DFT results

Measurements on SnSe0.75S1.25 (alloy, P-3m1) find an optical gap of 1.71 eV (300 K, piezoreflectance).
Task: estimate the PBEsol+D3(BJ)-ATM result for ordered SnSe₀.₇₅S₁.₂₅ (Cm).
Answer: calculated VBM–CBM gap 0.7 eV